Computed values

- tetragonal Co2 Si2 Zr1 [#139]: r2SCAN bulk modulus K 200 GPa
- monoclinic boron oxide [#7]: r2SCAN bulk modulus K 22 GPa; vs measured: B2O3 (Cmc21): bulk modulus = 169 GPa (powder, synchrotron X-ray diffraction in a diamond anvil cell)
- Ba3Sc2H6O3 [R-3c]: r2SCAN bulk modulus K 52 GPa
- Nd28C2O41 [P-1]: r2SCAN bulk modulus K 129 GPa
- Zr4W3Re5 [R-3m]: r2SCAN bulk modulus K 249 GPa
- antifluorite potassium sulfide: r²SCAN+rVV10 bulk modulus K 21 GPa
- tetragonal Lu1 Si1 Ti1 [#129]: r2SCAN bulk modulus K 102 GPa
- orthorhombic O24 Pd1 Ti11 [#47]: r²SCAN+U bulk modulus K 234 GPa
- tetragonal Au4 Ba1 In4 [#137]: r2SCAN bulk modulus K 66 GPa
- cubic Gd1 Li3 N2 [#206]: r2SCAN bulk modulus K 83 GPa
- hexagonal C5 Ta1 W4 [#194]: r2SCAN bulk modulus K 384 GPa
- PdO2 [C2/m]: r2SCAN bulk modulus K 93 GPa